Calculations on Al2SeS (space group P-6m2) with GW (G0W0@PBE) yield a theoretical band gap of 2.13 eV. With PBEsol, we obtain for RbGaH4 (space group I-4m2, #119) a theoretical band gap of 3.68 eV. With HSE06@PBE, we obtain for SiO2 (space group I4/mmm) a theoretical band gap of 7.15 eV. Measurements on SiO2 (quartz, P3121) find a band gap of 9.0 eV (approximate). With HSEsol, we obtain for a two-dimensional (2D) nanosheet of CrOBr (+3% in-plane biaxial strain) (remark: doubtful: the step to a band edge, which was taken from another method's bands, may not hold here) a theoretical band gap of 2.81 eV. Calculations on In3AlP2As2 (space group Cm) (+3% biaxial strain in the (100) plane) with LDA yield a theoretical band gap of 0.29 eV. Calculations on SrBiCuS3 (space group Cmcm, #63) with r2SCAN+rVV10 yield a theoretical band gap of 1.71 eV. Calculations on ordered Hf0.5Zr0.5O2 (space group P-4m2, #115) with GW (G0W0@PBE) yield a theoretical band gap of 5.90 eV. Calculations on Mg3SeTe2 (space group P3m1) (+1% biaxial strain in the (0001) plane) with HSE06@PBE yield a theoretical band gap of 2.69 eV. Calculations on ordered In0.25Al0.75N (space group P3m1, #156) (cell parameters taken from InGa3N4) with r2SCAN yield a theoretical band gap of 1.63 eV. Calculations on PbSb2O6 (space group P-31m) (+0.5% biaxial strain in the (11-20) plane) with r2SCAN0 (remark: doubtful: the step to a band edge, which was taken from another method's bands, may not hold here) yield a theoretical band gap of 4.26 eV. In the lab, PbSb2O6 (P-31m) shows an optical gap of 3.54 eV (taking the edge as indirect, at an unstated temperature, by diffuse reflectance, on a powder). Calculations on BaAl2HfO6 (space group R32, #155) with r2SCAN+rVV10 yield a theoretical band gap of 3.59 eV. Calculations on Ag2CuSn (space group Pmn21, #31) (+0.8% biaxial strain parallel to (100)) with LDA yield a theoretical band gap of 0.00 eV. With PBE0, we obtain for ScAlO3 (space group R3c, #161) a theoretical band gap of 7.50 eV. Calculations on Ba2SrZr3O9 (space group Pmm2, #25) with PBE yield a theoretical band gap of 3.17 eV. With PBE, we obtain for Tl2BiSbSe4 (space group C2/m, #12) a theoretical band gap of 0.00 eV. With HSE06@PBE, we obtain for perovskite BaZrS3 a theoretical band gap of 2.12 eV. In experiments on it, the band gap is 1.92 eV (single crystal, 295 K, band-to-band photoluminescence). With LDA, we obtain for LaCo2As2 (space group I4/mmm) (+3% biaxial strain in the (001) plane, other dimensions held) a theoretical band gap of 0.00 eV. Calculations on ordered Ge0.25Si0.75 (space group Fmm2, #42) (+1% biaxial strain parallel to (100)) with PBE (remark: doubtful: the gap is so narrow that the bands may be crossed or inverted) yield a theoretical band gap of 0.10 eV. With PBEsol, we obtain for CdMg5O6 (space group Cm) a theoretical band gap of 2.13 eV. With PBE, we obtain for Ge2SiC (space group Pmm2) (+2% uniaxial strain along [010]) a theoretical band gap of 0.00 eV. Calculations on PbSnO3 (space group P4mm, #99) with GW (G0W0@LDA) yield a theoretical band gap of 2.78 eV. Experimentally, PbSnO3 (Fd-3m) has a band gap of 2.8 eV (powder, UV-vis diffuse reflectance). Calculations on MgZnSSe (space group P3m1) (+2.4% biaxial strain in the (0001) plane) with GLLB-SC yield a theoretical band gap of 3.28 eV. With r2SCAN+rVV10, we obtain for FeCoNi (space group Imm2) a theoretical band gap of 0.00 eV. Calculations on orthorhombic perovskite KNbO3 with HSE06 yield a theoretical band gap of 3.39 eV.